Zn$_{7}$MgO$_{8}$ [Pm, monoclinic], Cu$_{Zn}$ (site 7 of 7), 7.14% Cu-doped by DFT (PBEsol) => total magnetic moment per cell 0.998 μ_B, largest local spin magnetic moment μ$_{spin}$ 0.548 μ_B
InGaAl2N4 [I-4], (100) surface, 9.0 Å film by DFT (r2SCAN) => nearest-neighbor distance averaged over all atoms 1.871 Å, vertical distance between the film's topmost and bottommost nuclei 8.276 Å, shortest interatomic distance 1.510 Å
HfSe2 [P21/c], (001) surface, 13.2 Å film by DFT (PBE) => ionization potential (IP) 5.4 eV
AlTa [P4/mmm, tetragonal] by SevenNet-l3i5 (machine-learned potential) => mean atomic volume 17 A^3/atom
SrZn2P2 [P-3m1], Ge substituting for P, 1 in 12 by PET-OMat-S (machine-learned potential) => substitution energy E$_{sub}$ 1.6 eV
Zr$_{3}$Ti$_{2}$N$_{5}$ [Immm, orthorhombic] by revPBE => mean atomic volume 11 A^3/atom
rhombohedral graphite (carbon) [R-3m, rhombohedral], 2D sheet, 1L by DFT (LDA) => energy of cleavage 0.2 J m⁻²
(010) GaIn$_{2}$PAs$_{2}$ surface [Imm2, orthorhombic], 8.3 Å slab by MACE-MPA-0 (machine-learned potential) => surface energy per unit area 0.5 J m⁻²
(100) ZnMgO$_{2}$ surface [Cmmm, orthorhombic], 3.9 Å slab by DFT (r2SCAN) => WF 5.7 eV
TiHfSSe$_{3}$ [P3m1, trigonal] by DFT (PBE) => electronic DOS in a window of about ±0.4 eV centered on the Fermi energy 0.201 states/eV per atom
GaBNSb [R3m] by DFT (PBEsol) => a 3.465 Å, c 17.35 Å, crystallographic density D$_{x}$ 5.972 g/cm^3, nearest-neighbor distance averaged over all atoms 1.849 Å, shortest interatomic distance 1.538 Å
Bi$_{2}$Br$_{3}$I$_{3}$ [Cm, monoclinic], 2D sheet, 2-layer-thick film by MACE-MPA-0+D3(BJ) (machine-learned potential) => energy of cleavage 0.2 J m⁻²
(001) B20 nickel monosilicide surface, 11.2 Å slab by DFT (r2SCAN) => surface energy per unit area 0.9 J m⁻²
Hf2Zr2Si4Se3S [Cm] by DFT (PBE) => a 7.221 Å, cell parameter along the b axis 7.221 Å, c 9.081 Å
Nb$_{3}$TaC$_{2}$S$_{4}$, 2D sheet by rev-vdW-DF2 => electronic DOS in a window of about ±0.4 eV centered on the Fermi energy 0.291 states/eV per atom
InAlS$_{3}$ [R3c, rhombohedral] by MACE-MPA-0 (machine-learned potential) => G$_{H}$ 31.62 GPa, aggregate Young's modulus Y (VRH) 83.90 GPa, Γ-point frequency of the computational cell's topmost phonon branch 329.4 1/cm, ΔE$_{mix}$ vs. R-3c Al$_{2}$S$_{3}$ and R-3c In$_{2}$S$_{3}$ 28.93 meV per atom, Hill-averaged Poisson ratio 0.327, polycrystalline longitudinal elastic wave velocity v$_{l}$ 5.553 km s⁻¹
(10-10) Ni$_{2}$CoSi$_{6}$ surface [P-3m1, trigonal], 6.6 Å slab by DFT (PBE) => electronic DOS in a window of about ±0.2 eV centered on the Fermi energy 0.530 states/eV per atom
WSeTe [P-6m2], Cr substituting for W (next to 6 Se), 1 in 8 by rev-vdW-DF2 (remark: doubtful) => a 3.409 Å, c 13.55 Å, ⟨d$_{NN}$⟩ (dopant site, 6-fold coordination) 2.499 Å, ΔV/V (per-atom volumes) -0.845 %
SiSn [P1, triclinic], Al$_{Si}$ (site 4 of 4), 1 in every 16 substituted by DFT (LDA) => electronic DOS in a window of about ±0.4 eV centered on the Fermi energy 0.130 states/eV per atom
FeOCl-type zirconium nitride bromide, 2D sheet, 1L by DFT (LDA) => energy of cleavage 0.2 J m⁻²
Cu$_{6}$Sr$_{2}$P$_{5}$ [Fmmm, orthorhombic] by DFT (PBE) => electronic DOS in a window of about ±0.4 eV centered on the Fermi energy 0.219 states/eV per atom
InGaSe2 [P3m1], sheet, 3 layers by DFT (r2SCAN) (remark: doubtful) => EA 4.3 eV
ScInSi2O7 [C2], Ga substituting for Si, 1 in 6 by hybrid DFT (HSE06) => calculated width of the largest electronic gap close to E$_{F}$ 3.774 eV, calculated gap between the highest occupied and lowest unoccupied levels 1.511 eV, total magnetic moment per cell 1 μ_B, largest local spin magnetic moment μ$_{spin}$ 0.377 μ_B
WC-type molybdenum monocarbide, Fe$_{Mo}$, 5.56% Fe-doped by DFT (PBEsol) => a 2.883 Å, c 2.794 Å, ⟨d$_{NN}$⟩ (dopant site, 6-fold coordination) 2.138 Å, ΔV/V (per-atom volumes) -1.189 %
(110) Heusler SnAg$_{2}$Li surface [Fm-3m, cubic], 9.3 Å slab by DFT (PBEsol) => electronic DOS in a window of about ±0.2 eV centered on the Fermi energy 0.284 states/eV per atom
orthorhombic-I HfO2 [Pbca], (001) surface, 10.1 Å film by DFT (PBEsol) => surface energy per unit area 1.8 J m⁻²
Zn$_{3}$CdSe$_{2}$Te$_{2}$ [Cmm2, orthorhombic] by DFT (PBE) => calculated VBM–CBM gap 0.6 eV
MgZn2-type Os$_{2}$Sc, Ti$_{Sc}$, 1 in every 12 substituted by optB86b-vdW (remark: doubtful: it includes the strain energy of another functional's geometry) => substitution energy E$_{sub}$ 0.7 eV
(010) orthorhombic tungsten diphosphide surface, 5.6 Å slab by DFT (r2SCAN) => calculated VBM–CBM gap 0.0 eV; vs experiment: bulk WP2 (Cmc21): band gap 0 eV (a metal, no gap)
tetratantalum hafnium pentacarbide [C2/m, monoclinic], v$_{Ta}^{0}$ (site 2 of 2), cell size N$_{atoms}$ = 30 by DFT (PBE) => electronic DOS in a window of about ±0.4 eV centered on the Fermi energy 0.249 states/eV per atom
BiSbTe$_{3}$ [C2/m, monoclinic], As$_{Te}$ (next to 3 Sb), 1 in every 18 substituted by PBE+D3(BJ) => a 7.431 Å, cell parameter along the b axis 4.289 Å, c 20.10 Å, ⟨d$_{NN}$⟩ (dopant site, 3-fold coordination) 2.775 Å, ΔV/V (per-atom volumes) -1.963 %
C49 TiSi2 [Cmcm], (001) surface, 7.1 Å film by DFT (r2SCAN) => electronic DOS in a window of about ±0.2 eV centered on the Fermi energy 0.412 states/eV per atom